First-principles data

Calculations on orthorhombic Cu2SiS3 (space group No. 36) (under uniaxial strain of +2% in the [100] direction) with HSE06 yield a volume of 18.0 Å³ per atom.

With r2SCAN, we obtain for tetragonal AlScN2 (space group No. 141) (under 12 GPa) a volume of 9.5 Å³ per atom.

With PBEsol, we obtain for tetragonal V2TaTiGe2 (space group No. 99) a volume of 14.8 Å³ per atom.

With LDA, we obtain for GaP (space group P-6m2) a volume of 16.9 Å³ per atom. Experiment gives GaP (F-43m) a volume of 20.24 Å³/atom (diffraction).

With CAM-B3LYP, we obtain for tetragonal Zr2HfSiO8 (space group No. 121) (under 10 GPa) a volume of 10.3 Å³ per atom.

With PET-MAD-S 1.6 (machine-learned potential), we obtain for hexagonal CuF3 (space group No. 182) ((10-10) in-plane biaxial strain of -1%) a volume of 10.5 Å³ per atom.

With HSE06, we obtain for In2GaAlSb3As (space group P1) (-2% biaxial strain in the (001) plane) a volume of 29.6 Å³ per atom.

With PBEsol+D3, we obtain for trigonal Zn3Se2Te (space group No. 156) a volume of 24.2 Å³ per atom.

With PET-OMat-S+D3(BJ) (machine-learned potential), we obtain for tetragonal In2CS (space group No. 122) a volume of 20.7 Å³ per atom.

With LDA, we obtain for tetragonal NiRh4 (space group No. 87) (under 10 GPa) a volume of 12.3 Å³ per atom.

Calculations on CsCl-type LiPd (space group Pm-3m) with MS-B86bl yield a volume of 13.1 Å³ per atom. Measurements on LiPd (Pm-3m) find a volume of 13.31 Å³/atom (diffraction).

Calculations on tetragonal CuCaTeF (space group No. 129) ((001) in-plane biaxial strain of -0.75%) with SevenNet-0 (machine-learned potential) yield a volume of 19.1 Å³ per atom.

Calculations on tetragonal In3Ti (space group No. 139) with PET-MAD-S 1.6 (machine-learned potential) yield a volume of 21.0 Å³ per atom.

Calculations on Nb3VAu2 (space group P1) with SevenNet-l3i5 (machine-learned potential) (remark: doubtful: it relaxed to a cell whose proportions differ from the given one's by over 8%) yield a volume of 17.3 Å³ per atom.

With PET-OMat-S (machine-learned potential), we obtain for hexagonal NaBC (space group No. 194) ((0001) in-plane biaxial strain of -3%) a volume of 9.1 Å³ per atom.

Calculations on cubic Ga2Cu6N (space group No. 225) with HSE06 yield a volume of 12.4 Å³ per atom.

Calculations on cubic AlZnRh2 (space group No. 225) (under uniaxial strain of +2% in the [001] direction) with MACE-MPA-0 (machine-learned potential) yield a volume of 13.8 Å³ per atom.

Calculations on orthorhombic H2HgNCl (space group No. 51) (under uniaxial strain of -1% in the [010] direction) with rVV10 yield a volume of 15.4 Å³ per atom.

Calculations on Ti5Ir (space group Cmmm) with r2SCAN yield a volume of 16.0 Å³ per atom.

Calculations on cubic ZnCuRhAu (space group No. 216) with MS2 yield a volume of 13.7 Å³ per atom.

With PBEsol, we obtain for orthorhombic SnSiO4 (space group No. 65) a volume of 9.9 Å³ per atom.

Calculations on orthorhombic Al3Ga2P4As (space group No. 44) ((010) in-plane biaxial strain of -1.2%) with LDA yield a volume of 20.1 Å³ per atom.

With HSE06, we obtain for tetragonal CuPd2V (space group No. 123) a volume of 13.6 Å³ per atom.

With r2SCAN, we obtain for rhombohedral Cd4MgSe2Te3 (space group No. 160) a volume of 32.3 Å³ per atom.